Simulation summary

When Ba₃(BO₃)Br₃ in #2 is calculated with r²SCAN+SOC, the valence-band spin splitting is 0.00 meV, the linear-in-k valence-band spin-splitting parameter is 0.00 eV Å, the energy separation of the spin-split conduction bands is 0.00 meV and the conduction-band spin-splitting coefficient α is 0.00 eV Å.
When MgTiPdIn in #99 is calculated with DFT (r2SCAN), the mean Bader atomic volume of magnesium is 6.4 Å3, the mean Bader atomic volume of titanium is 12.1 Å3, the mean Bader atomic volume of palladium is 25.6 Å3 and the mean Bader atomic volume of indium is 28.6 Å3.
When La₂Ni₄Ge₃Si in #115 is calculated with DFT (r2SCAN), the EFG Vzz (La) is 3.28 ×10²¹ V/m², the electric field gradient asymmetry η at the lanthanum nucleus is 0.25, the magnitude of the La quadrupole coupling constant is 16.3 MHz, the max. NQR freq. (La) is 3.48 MHz, the EFG Vzz (Si) is -3.97 ×10²¹ V/m² and the electric field gradient asymmetry η at the silicon nucleus is 0.00.
When La3P2O in Pnma is calculated with DFT (r2SCAN), the electronic DOS at the Fermi energy is 0.76 per eV per atom.
We ran DFT (r2SCAN) on La₂Ni₂Ag in #127 and found that its average QTAIM charge of La is 1.29 e, its average QTAIM charge of Ni is -0.90 e and its average QTAIM charge of Ag is -0.78 e.
When Sr3CaRhO6 in R-3c is calculated with DFT (r2SCAN), the elastic stiffness constant C11 is 181 GPa, the elastic stiffness constant C12 is 76.4 GPa, the elastic stiffness constant C13 is 65.6 GPa, the elastic stiffness constant C33 is 239 GPa, the elastic stiffness constant C44 is 66.3 GPa and the elastic stiffness constant C14 is 5.0 GPa.
We ran hybrid DFT (HSE06) on Cu₃N (copper nitride) in #221 and found that its calculated minimum direct band gap is 1.60 eV and its bandgap calculated with spin–orbit coupling (SOC) is 0.80 eV. In the lab, it shows an optical gap of 1.92 eV (anti-ReO3, UV-vis absorption). In the lab, Cu3N (cubic anti-ReO3, Pm-3m) shows a smallest direct gap of 1.68 eV (film, 300 K, FTIR transmission and reflection).
We ran r²SCAN+U shifted to the HSE06 gap on cobaltaustinite (CaCo(AsO₄)(OH)) and found that its n(0) is 1.80, its high-frequency dielectric constant ε∞ is 3.23, its RI at 589 nm is 1.82, its birefringence Δn at long wavelengths is 0.027, its 589 nm birefringence is 0.030 and its V-number is 45. Experiment gives it a refractive index of 1.777 (cobaltaustinite, at 589 nm, least principal value).
When Y2NiSb4 in P-4m2 is calculated with r²SCAN+rVV10, the dip position in the reflection spectrum is 490 nm and the R_min at the reflectivity dip is 37 %.
When Sc₆PtSn₂ in #189 is calculated with DFT (r2SCAN), the average QTAIM charge of Sc is 1.37 e, the average QTAIM charge of Pt is -3.51 e and the average QTAIM charge of Sn is -2.36 e.
When Nd₂Cu₂O₅ in #55 is calculated with DFT (r2SCAN), the effective mass of electrons along the crystallographic c axis is 1.1 m₀, the electron effective mass along a is 1.3 m₀ and the electron m* (∥ b) is 2.9 m₀.
We ran DFT (r2SCAN) on hilgardite-type Eu₂B₅O₉Br and found that its elastic stiffness constant C44 is 67.2 GPa, its elastic stiffness constant C55 is 56.8 GPa and its elastic stiffness constant C66 is 23.0 GPa.
We ran DFT (r2SCAN) on AgPd2Te2 in C2/m and found that its C_abs/V of a small sphere in water (400–700 nm) is 30 μm²/μm³ and its C_abs/V of a small sphere in water (700–1350 nm) is 5.7 μm²/μm³.
We ran r²SCAN+SOC on WCrRh₆ in #187 and found that its magnetocrystalline anisotropy K is 0.32 MJ/m³ and its MCA energy is 0.22 meV per magnetic atom.
We ran r²SCAN+SOC on SrSc₂Ni₉ in #166 and found that its orbital moment of Sc for c-axis magnetisation is -0.002 Bohr magnetons and its orbital moment μL of Sc for spins parallel to the a axis is -0.002 Bohr magnetons.
When Na₂CuBe₂O₄ in #12 is calculated with DFT (r2SCAN), the CBM effective mass is 27.00 m₀.
We ran r²SCAN+U on Rb₂MgNp₃O₁₂ in #12 and found that its calculated electronic band gap is 1.45 eV.
When Bi12AlO20 in I23 is calculated with DFT (r2SCAN), the bare intraband plasma frequency ħω_p is 1.03 eV, the lowest plasmon energy is 0.57 eV, the optical transparency window width ΔE above the plasmon is 0.00 eV, the solar absorptivity of the opaque material is 83 %, the VLT (10 nm film) is 91 % and the interband ε2 averaged over 800–2500 nm is 0.71.
We ran hybrid DFT (HSE06) on RbFeF₃ in #65 and found that its highest Fe on-site moment magnitude within atom-centered spheres is 3.49 Bohr magnetons. In experiments on RbFeF3 (Pm-3m), the ordered moment is 4.6 μB (for Fe).
When VNiRhZn in #99 is calculated with DFT (r2SCAN), the dip position in the reflection spectrum is 450 nm and the R_min at the reflectivity dip is 50 %.
We ran r²SCAN+rVV10 on Cs₃RbNa₂As₂ in #156 and found that its hole effective mass in the ab plane is 3.6 m₀ and its hole eff. mass (c direction) is 5.8 m₀.
When Na3Ni3AsO8 in P-1 is calculated with r²SCAN+U, the average QTAIM charge of Na is 0.87 e, the average QTAIM charge of Ni is 1.39 e, the average QTAIM charge of As is 2.77 e and the average QTAIM charge of O is -1.20 e.
When CoAlCr₄S₈ in #216 is calculated with DFT (r2SCAN), the largest magnetic moment from the spin density integrated over an atomic sphere is 2.77 Bohr magnetons.
We ran DFT (r2SCAN) on Y₃Ge₃Si₂ in #189 and found that its interband part of Im ε(ω) at a photon energy of 3 eV is 14 and its interband part of Im ε(ω) at a photon energy of 5 eV is 9.3.
We ran r²SCAN+rVV10 on Sb₂AsSe₂ in #12 and found that its density of states effective mass of holes is 0.50 m₀, its 300 K effective density of valence-band states NV is 9e+18 per cm³ and its ΔE(VB1–VB2) is 0.35 eV.
We ran DFT (r2SCAN) on La₃RhC₄ in #12 and found that its electronic DOS at the Fermi energy is 0.22 per eV per atom.
When Mg₃[BPO₄(OH)₃]₂·6H₂O in #2 is calculated with r²SCAN+rVV10, the ratio of bulk to shear moduli (K/G) is 1.52, the longitudinal acoustic velocity is 6.85 km/s, the transverse speed of sound is 4.06 km/s, the average sound velocity is 4.49 km/s, the Debye temp. is 668 K and the minimum lattice thermal conductivity κ_min is 2.1 W m-1 K-1.
When Tl₂BeSnSe₄ in #82 is calculated with r²SCAN+rVV10, the EFG Vzz (Be) is 0.31 ×10²¹ V/m², the electric field gradient asymmetry η at the beryllium nucleus is 0.00, the magnitude of the Be quadrupole coupling constant is 0.396 MHz, the max. NQR freq. (Be) is 0.198 MHz, the EFG Vzz (Sn) is 6.50 ×10²¹ V/m² and the electric field gradient asymmetry η at the tin nucleus is 0.00.
When RbMnGaF₆ in #149 is calculated with r²SCAN+U, the Ga 4p orbital occupancy per atom is 0.5, the occupied Ga 4p band center relative to the valence band maximum is -5.36 eV, the F 2p orbital occupancy per atom is 5.7 and the occupied F 2p band center relative to the valence band maximum is -3.97 eV.
We ran DFT (r2SCAN) on Sc₂Mg₃Zr₃ in #38 and found that its shortest Zr–Zr distance is 3.03 Å, its shortest Mg–Mg distance is 3.05 Å, its closest Sc–Mg contact distance is 3.15 Å and its closest Sc–Zr contact distance is 3.15 Å.
We ran DFT (r2SCAN) on Ca2Ni3RuP4 in P-4m2 and found that its bare plasma frequency ωpl is 3.18 eV, its root mean square (RMS) electron velocity on the Fermi surface is 3.09 ×10⁵ m/s, its ρ0 × λ is 17.9 ×10⁻¹⁶ Ω m², its lowest Drude plasma frequency is 1.63 eV, its maximum plasma frequency is 3.72 eV and its resistivity × MFP along the best axis is 13.3 ×10⁻¹⁶ Ω m².
We ran DFT (r2SCAN) on Ag₂BiGaS₄ in #31 and found that its calculated aV (lowest direct gap) is 1.59 eV and its K is 40.7 GPa.